Calculated properties

Calculations on S (sulfur) (C2, No. 5) with r²SCAN+rVV10, harmonic yield a lowest zone-centre optical mode frequency calculated with r2SCAN (negative if imaginary) of 62 cm^-1, a r2SCAN maximum zone-center phonon frequency without the nonanalytic correction of 475 cm^-1, a softest cell-doubling zone-boundary phonon in r2SCAN (imaginary frequencies given as negative) of -29 cm^-1, a softest unstable phonon frequency calculated with the r2SCAN functional (negative, or 0 if there is none) of -29 cm^-1 and a phonon cutoff frequency from r2SCAN of 480 cm^-1. As measured, S (Fddd) has a highest zone-centre phonon of 477 cm⁻¹ (the highest of the modes with A_g symmetry, below 20 K, by vibrational spectroscopy).

Calculations on AuMoNbTa (P4/nmm, No. 129) with r2SCAN meta-GGA yield a volume per atom of 17.2 Å³ per atom.